First-principles data

MACE-MPA-0 (machine-learned potential) run on rocksalt NiO finished: bulk modulus = 199 GPa [measured: bulk modulus 196 GPa (NaCl type, mean cation polyhedral modulus, equals crystal's by symmetry)]
PBE run on Bi5SbS9, two-dimensional structure finished: harmonic mean of the directional hole effective masses = 2.556 m0
SevenNet-l3i5 (machine-learned potential) run on ordered Mg0.8Zn0.2O (R-3m, No. 166) finished: bulk modulus = 145 GPa
PBEsol run on Na2SeO3 (P321, No. 150), biaxially strained by +2.25% in the (0001) plane finished: harmonic mean of the directional hole effective masses = 6.364 m0, E_strain = 4.060 meV per atom, average in-plane stress (tensile positive) = 2.152 GPa
PBEsol run on NbHfO4 (P-4m2, No. 115), at 15 GPa finished: calculated band-gap energy = 0.00 eV
PBEsol run on Pb2SeTe (Cm) finished: total-energy difference E − E(ordered C2/m) = -8.438 meV per atom
r²SCAN run on chalcopyrite MgSiN2 (I-42d, No. 122) (remark: without LO-TO splitting) finished: highest optical phonon frequency at Γ = 887 cm⁻¹ [measured: MgSiN2 (wurtzite-derived orthorhombic, Pna21): highest zone-centre phonon 1026 cm⁻¹ (powder, Raman)]
LDA run on ferroelectric NbLiO3, biaxially strained by -1.5% in the (0001) plane finished: volume = 10.0 A^3/atom [measured: unstrained NbLiO3 (R3c): volume 10.62 Å³/atom (300 K, diffraction)]
PET-OMAD-S (machine-learned potential) run on TaN (P-6m2), on the lattice of WN finished: bulk modulus = 397 GPa [measured: TaN (P-6m2): bulk modulus 351 GPa (powder, in situ high-pressure X-ray diffraction)]
PET-OMat-S (machine-learned potential) run on Sn2KAsF2 (P-6m2, No. 187), at 2 GPa finished: volume = 21.9 A^3/atom
MACE-MPA-0+D3(BJ) (machine-learned potential) run on SiS2-type BeI2, +1.6% [001] uniaxial strain finished: volume = 32.6 A^3/atom [measured: unstrained BeI2 (Ibam): volume 34.29 Å³/atom (diffraction)]
rSCAN run on CaC2-type SrC2 finished: volume = 19.0 A^3/atom [measured: volume 19.09 Å³/atom (diffraction)]
PBEsol run on β-SbO2 finished: unit-cell edge length a = 12.05 Å, unit cell dimension b = 4.874 Å, unit-cell edge length c = 5.396 Å, ρ_calc = 6.671 g cm⁻³, nearest-neighbor distance averaged over all atoms = 2.008 Å, lattice angle β of the conventional cell = 104.9 ° [measured: a = 12.057, b = 4.835, c = 5.384 Å (single crystal, single-crystal X-ray diffraction, on the paper's own axes); SbO2 (orthorhombic, Pna21): density 6.64 g/cm³ (298 K)]
LAK run on HfMoN2 (P-6m2) finished: E_f = -0.96 eV per atom
PET-OMat-S (machine-learned potential) run on CoNiCu (I4mm), +1% biaxial strain in the (100) plane finished: E_strain = 2.245 meV per atom, average in-plane stress (tensile positive) = 3.202 GPa
PBE run on Ga6Ni6Dy (P6/mmm, No. 191) finished: volume = 13.9 A^3/atom